First-principles data

ordered ZnS0.4Te0.6 in I-4m2, tetragonal was studied in DFT (LDA), where its formation energy equals -0.54 eV per atom. Within MS1, Si4C3Ge in P-43m, cubic (at p = 1.5 GPa) is found to have a computed band gap of 0.00 eV. Ba2FeH6 in Fm-3m, cubic was studied in DFT-HSE06, where its lowest optical phonon at the zone centre (negative if imaginary) equals 105.4 cm⁻¹. Y2WN4 in Fddd, orthorhombic was studied in DFT-PBEsol, where its hole mass (harmonic mean over directions) equals 1.344 m_e, its shear modulus (Hill average) equals 52.76 GPa, its Young's modulus (Hill average) equals 140.6 GPa, its Poisson's ratio (Hill average) equals 0.333 and its longitudinal speed of sound in a polycrystal equals 5.566 km/s. CuAlSTe in Cc, monoclinic (biaxial ε∥ = +2%, (001) plane) was studied in DFT-r2SCAN, where its static dielectric constant equals 9.6. Within rVV10, 2H-molybdenum ditelluride is found to have a volume of 26.6 Å³ per atom. In experiments on MoTe2 (P63/mmc), the volume is 24.96 Å³/atom (diffraction). Within DFT-r2SCAN, Lu4NbV3Si4 in I-42m, tetragonal (remark: doubtful; without LO-TO splitting) is found to have a highest zone-center phonon frequency of 363 cm⁻¹. NbRuFe4 in F-43m was studied in DFT-PBEsol, where its lowest optical phonon at the zone centre (negative if imaginary) equals 145.2 cm⁻¹. Ti2TaAl9 in Fmmm, orthorhombic was studied in PET-OMat-S (machine-learned potential) (remark: without LO-TO splitting), where its highest zone-center phonon frequency equals 367 cm⁻¹. NaGeCl3 in R3c, rhombohedral (biaxial ε∥ = +2.25%, (0001) plane) was studied in DFT-PBEsol, where its volume equals 27.9 Å³ per atom. CdHgZn5S7 in R3m was studied in DFT-r2SCAN (remark: without LO-TO splitting), where its highest zone-center phonon frequency equals 345 cm⁻¹. Within GFN1-xTB (tight binding), hcp Ir in P63/mmc is found to have a volume of 15.4 Å³ per atom. Experimentally, Ir (Fm-3m) has a volume of 14.15 Å³/atom (diffraction). Within DFT-r2SCAN, antiperovskite Mn3PtN in Pm-3m (on the lattice of Mn3CuN) is found to have a lowest optical phonon at the zone centre (negative if imaginary) of 144.5 cm⁻¹. RbSbO2 in C2/c, monoclinic was studied in r²SCAN+D4, where its lowest optical phonon at the zone centre (negative if imaginary) equals 60.71 cm⁻¹, its mean electronic relative permittivity equals 3.446 and its long-wavelength refractive index (mean over directions) equals 1.857. Within DFT-HSE06, Ti3Pb in Cmcm, orthorhombic is found to have a density of states within about 0.2 eV of the Fermi level of 0.641 states/eV per atom. Within DD-r²SCANH, WTeCl4 in P-1 is found to have a computed band gap of 1.69 eV. Within WC, CsGaC2S6 in R-3 is found to have a hole mass (harmonic mean over directions) of 1.216 m_e. SiBr3 in R-3 was studied in rVV10, where its computed band gap equals 3.61 eV. ordered Mg0.25Hg0.75Te in Amm2, orthorhombic was studied in DFT-PBEsol, where its volume equals 34.2 Å³ per atom. Within r²SCAN+D3(BJ)-ATM, YScCu2O2Se2 in P4mm, tetragonal is found to have a mean electron effective mass of 1.90 electron masses. Within DFT (LDA), VHfWC3 in P-3m1, trigonal (remark: doubtful: it includes the strain energy of another functional's geometry) is found to have a formation energy of -0.45 eV per atom. ordered Sn0.25Si0.25Ge0.5 in Pm, monoclinic was studied in DFT-PBEsol, where its volume equals 24.9 Å³ per atom. AlWCN in P3m1, trigonal was studied in DFT-r2SCAN, where its lattice constant a equals 3.111 Å, its lattice constant c equals 5.640 Å, its density equals 8.319 g/cm³ and its mean distance to the nearest neighbour equals 1.956 Å. Ba2LiCu in P4/mmm, tetragonal was studied in MS1, where its volume equals 35.8 Å³ per atom.